First-principles data

Crystal  Space group  lab value  Method  Formation energy [eV/atom]
orthorhombic strontium cerate  -  formation enthalpy = -1687 kJ/mol (298.15 K, solution calorimetry in HCl + KI)  HSE  -3.20
K4RuO4  I4/m  -  r²SCAN+rVV10  -1.46
SmNiSb2  P4/nmm  -  r²SCAN  -0.79
Hg3V2O8  Cmce  -  HSE  -1.43